Simulation summary

Crystal & Space group & Case & Theory & Remark & Result & measured \\
\hline
Er3O4I & P4/mmm & - & DFT-r2SCAN & 4f moments left out & total magnetic moment per atom 0.00 μ_B/atom & - \\
CsRbTlAlO$_4$ & I-4 & beryllium dopant on an aluminum site & the study of a defect (r2SCAN, against HSE06's band edges, with one trapped carrier's self-interaction removed) & - & dopant formation energy at mid-gap 1.31 eV & - \\
LaIr$_2$Al$_9$ & P6/mmm & (10-10) face & DFT-r2SCAN & - & electron work function 3.76 eV & - \\
AlHf$_3$N$_5$ & P-31m & - & DFT-r2SCAN & - & V/N 15.8 Å³ per atom & - \\
IrPO4 & Cmcm & - & DFT-r2SCAN & - & bulk modulus K 149 GPa & - \\
ScAlGe$_3$O$_9$ & P-1 & (10-3) face & DFT-r2SCAN & - & surface energy γ 1.14 J/m2 & - \\
Sr5Bi3 & P63/mcm & - & r2SCAN+rVV10 & - & mass density 5.84 g/cm3; decomposition energy (negative if stable) -43 meV/atom; atomization energy per atom 3.27 eV per atom; density of states at the Fermi energy 0.05 per eV per atom & density = 5.77 g/cm³ (Mn5Si3 type, X-ray diffraction) \\
orthorhombic manganese phosphide & Pnma & - & DFT-r2SCAN & - & formation energy per atom -0.56 eV per atom & formation enthalpy = -96.3 kJ/mol (powder) \\